When chalcopyrite CaGeN2 is calculated with PBEsol, at 300 K with vibrations, the mean atomic volume at T = 300 K from the PBEsol functional with lattice vibrations is 13.16 A^3/atom.
When Li2CsSbS4 [I-42m, #121] is calculated with r2SCAN+rVV10, the total magnetic moment per atom is 0.00 μB per atom.
When α-sodium metathioantimonite is calculated with DD-RSH-CAM with spin-orbit coupling, the theoretical VBM–CBM gap is 1.68 eV. When it is measured, the optical gap is 1.73 eV (at room temperature, by diffuse reflectance, on a powder).
We ran r2SCAN on CdAuHo [P-62m, #189] and found that its enthalpy of formation is -0.74 eV atom⁻¹.
We ran r2SCAN on BeFe2Si [P4/nmm, #129] and found that its ρ is 6.20 g/cc, its decomposition energy (negative if stable) is 60 meV/atom, its E_coh is 4.63 eV atom⁻¹ and its Fermi-level density of states is 0.43 per eV per atom.
We ran RPBE on SiB6O11 [C2, #5] (compare: mixture) and found that its volume V from the Hammer–Hansen–Nørskov functional (RPBE) is 25.03 A^3/atom and its RPBE formation energy is -2.356 eV atom⁻¹.
When FeNa2O3 [Cc, #9] is calculated with r2SCAN+U, the enthalpy of formation is -1.59 eV atom⁻¹.
We ran r2SCAN+U on dicalcium ferrite [Pmn21, #31] and found that its ρ is 3.89 g/cc and its decomposition energy (negative if stable) is 136 meV/atom. In experiments on Ca2Fe2O5 (Pnma), the density is 4.02 g/cm³ (single crystal, X-ray density, X-ray diffraction).